Simulation summary

formula & space group & case & method & remark & E_vac − E_VBM [eV] & experimental value \\
\hline
HgTeCl & P-1 & sheet, 4 layers & HSE06+D3 & - & 5.8 & - \\
BaPbHgO2Br2 & Cm & (010) face, 10.3 Å film & DFT (PBEsol) & - & 5.2 & - \\
CsTlZn2Sb2 & P-3m1 & (11-20) surface, 9.0 Å film & DFT (PBEsol) & - & 3.6 & - \\
SrHN & I4mm & (110) face, 13.2 Å film & HSE06 hybrid DFT & - & 2.9 & - \\
In4GaAs2Sb3 & I-4m2 & (100) face, 6.7 Å film & HSE06 hybrid DFT & - & 4.8 & - \\
BeCdSe2 & Pmc21 & (110) surface, 13.5 Å film & r2SCAN meta-GGA & - & 6.0 & - \\
WSnS3Te & Imm2 & (010) face, 8.7 Å film & DFT (PBEsol) & - & 4.8 & - \\
MgCd2SSe2 & Imm2 & (100) face, 12.6 Å film & HSE06 hybrid DFT & - & 6.6 & - \\
IrAsTe & P21/c & (100) surface, 12.4 Å film & SCAN+rVV10 & - & 5.0 & - \\
barium dicarbide (BaC2) & C2/c & (010) face, 4.7 Å film & HSE06 hybrid DFT & - & 5.1 & - \\
Zr2S3Se & C2/m & sheet, 1 layer & HSE06+D3 & - & 6.7 & ZrS1.5Se0.5 (alloy, P-3m1): ionisation energy 6.74 eV ((001) face, photoemission threshold) \\
CdSnSb2 & - & film with its surfaces parallel to the (110) planes, about 14 Å thick, with P for the outermost Sb & DFT (PBEsol) & - & 4.7 & - \\
Ga3Al2N2P3 & Cm & (010) face, 5.3 Å film & HSE06 hybrid DFT & - & 5.8 & - \\
KSrRhH6 & F-43m & (110) face, 10.8 Å film & HSE06 hybrid DFT & - & 5.9 & - \\
ScNbCo2Sb2 & Pmn21 & (110) face, 11.3 Å film & r2SCAN meta-GGA & - & 3.9 & - \\
strontium monoxide (SrO) & - & film with its surfaces parallel to the (10-11) planes, about 15 Å thick & DFT (PBEsol) & - & 4.5 & - \\
MgCd3SSe3 & Cm & (010) face, 4.2 Å film & HSEsol & - & 6.7 & - \\
B5As3Sb2 & C2 & (100) face, 11.7 Å film & DFT-LDA & - & 5.4 & - \\
Li3AcBi2 & P-3m1 & (11-20) face, 9.5 Å film & HSE06 hybrid DFT & - & 3.9 & - \\
Cs2HgClBr3 & Immm & (100) surface, 5.4 Å film & BEEF-vdW & - & 5.8 & - \\
Ag2GaBO4 & I-4 & (100) face, 12.1 Å film & DFT (PBEsol) & - & 5.6 & - \\
KZnP & - & film with its surfaces parallel to the (11-20) planes, about 10 Å thick (on the ordered crystal's own axes), with Na for the outermost K & HSE06 hybrid DFT & - & 4.2 & - \\
BaIrPdO6 & P312 & (11-20) surface, 5.2 Å film & r2SCAN meta-GGA & doubtful & 5.9 & - \\
Na2BaSiSe4 & I-42m & (100) face, 11.1 Å film & DFT (PBEsol) & - & 5.7 & - \\